Task: estimate the PET-MAD-S 1.6 (machine-learned potential) result for a neutral vacancy on the gallium sublattice (site 3 of 3) in Ga5AlP2Sb4 (P1) (24-atom cell, chemical potentials of the pure elements).
Answer: formation energy E_f 2.52 eV

Q: What does r2SCAN meta-GGA give for Pb4Si4Ge3C5 (Imm2)?
A: The volume per atom is 18.7 Å³ per atom.

Q: What does DFT (PBEsol) give for TiRhCoSn (F-43m) (remark: not the ground state)?
A: The E_f is -0.53 eV/atom.

Q: What does r2SCAN meta-GGA give for In2GeTe6 (C2/c)?
A: The reciprocal of the direction-averaged inverse hole effective mass is 1.105 m0, the Voigt–Reuss–Hill shear modulus is 6.46 GPa, the Hill Young's modulus E_H is 16.34 GPa, the Poisson's ratio ν_H in the Hill approximation is 0.266 and the polycrystalline P-wave velocity is 2.046 km/s.

Q: What does DFT (PBEsol) give for Co6Fe3AlIn2 (Immm)?
A: The ΔH_mix relative to Co2FeAl (Fm-3m) and Co2FeIn (Fm-3m) is 5.289 meV atom⁻¹, the Poisson's ratio ν_H in the Hill approximation is 0.317, the polycrystalline P-wave velocity is 5.832 km/s, the aggregate shear-wave velocity V_S is 3.019 km/s and the θ_D^el is 436.9 K.

Q: What does HSE03 give for the AuAg4Al (100) surface (Cmmm) (7.8 Å slab) (remark: doubtful: it includes the strain energy of another functional's geometry)?
A: The surface formation energy is 0.94 J/m^2.

Q: What does vdW-DF3-opt2 give for the NaSnF2Cl (001) surface (P21/m) (7.7 Å slab)?
A: The calculated lowest direct bandgap is 3.825 eV.

Task: estimate the r²SCAN+rVV10 result for the AuBiAs (001) surface (P213) (6.6 Å slab).
Answer: electron affinity 4.51 eV

Q: What does HSEsol give for Ta2WMo2Si3 (C2/c)?
A: The N(E) within ~0.4 eV of E_F is 0.366 states/eV per atom.

Q: What does MS-PBEl give for the Sr2CaAu (110) surface (Pnma) (9.4 Å slab)?
A: The N(E) within ~0.2 eV of E_F is 0.885 states/eV per atom.

Q: What does DFT-LDA give for the (100) surface of SrAu4ZnIn (I-4m2) (3.5 Å film) (remark: doubtful: it includes the strain energy of another functional's geometry)?
A: The surface formation energy is 1.34 J/m^2.

Task: estimate the r2SCAN meta-GGA result for the (11-20) surface of Pb2CGe (R3m) (6.1 Å film).
Answer: N(E) within ~0.2 eV of E_F 0.316 states/eV per atom

Task: estimate the r²SCAN+D3(BJ)-ATM result for Sn2AgAu3In2Bi2 (P3m1) (remark: doubtful: the cell and its end members may not have kept one structure).
Answer: ΔH_mix relative to SnAu2InBi (P3m1) and SnAg2InBi (P3m1) 4.546 meV atom⁻¹

Task: estimate the HISS result for the β-tungsten diphosphide (100) surface (9.5 Å slab).
Answer: N(E) within ~0.2 eV of E_F 0.374 states/eV per atom

Q: What does HSE06 hybrid DFT give for Sc4RhPd2Au (R-3m)?
A: The N(E) within ~0.4 eV of E_F is 0.475 states/eV per atom.

Task: estimate the r2SCAN meta-GGA result for a silicon atom occupying a germanium lattice site in Ca3Ru4Ge4 (I-43m) (1 of 12 replaced).
Answer: energy of substitution -0.44 eV

Q: What does optPBE-vdW give for a two-dimensional crystal of Hf3TiS2Se6 (C2/m) (1-layer slab) (remark: doubtful: it includes the strain energy of another functional's geometry)?
A: The E_f is -1.32 eV/atom.

As measured, undoped MgSiO3 (enstatite, Pbca) has a band gap of 8.8 eV (300 K, normal-incidence specular reflectance).
Task: estimate the GW (G0W0@r²SCAN) result for a tin atom occupying a silicon lattice site in bridgmanite (magnesium metasilicate) (x_Sn = 25%).
Answer: calculated max. energy gap near E_F 7.129 eV and calculated E_LUMO − E_HOMO 7.129 eV

In experiments on Ti2Ni (Fd-3m), the volume is 14.94 Å³/atom (diffraction).
Q: What does r2SCAN meta-GGA give for Ti2Ni (Fmmm)?
A: The volume per atom is 14.4 Å³ per atom.

Q: What does DFT-LDA give for the (001) surface of VMo2 (I4/mmm) (18.4 Å film) (remark: doubtful: it includes the strain energy of another functional's geometry)?
A: The surface formation energy is 4.09 J/m^2.

Task: estimate the rVV10 result for Nb3PtS8 (P-3m1).
Answer: crystal density 5.001 g/cm^3, average nearest-neighbor distance 2.492 Å, lattice parameter along the a axis 6.961 Å, cell parameter along the c axis 5.779 Å, average distance between Pt and its 6 nearest neighbours 2.482 Å and average distance between Nb and its 6 nearest neighbours 2.504 Å

Q: What does LAK give for a neutral vacancy on the lead sublattice (site 1 of 2) in Pb6Se5Te (C2/m) (36-atom cell, chemical potentials of the pure elements) (remark: doubtful: it includes the strain energy of another functional's geometry)?
A: The formation energy E_f is 2.23 eV.

Task: estimate the HSE06 hybrid DFT result for Bi substituting for S (next to 4 Ag and 2 Y) in CaYAgS3 (C2/m) (1 in 18).
Answer: calculated max. energy gap near E_F 0.655 eV and calculated E_LUMO − E_HOMO 0.000 eV

Task: estimate the DFT-LDA result for the trivanadium tetrasulfide (110) surface (C2/m) (12.2 Å slab) (remark: not the ground state).
Answer: calculated VBM–CBM gap 0.00 eV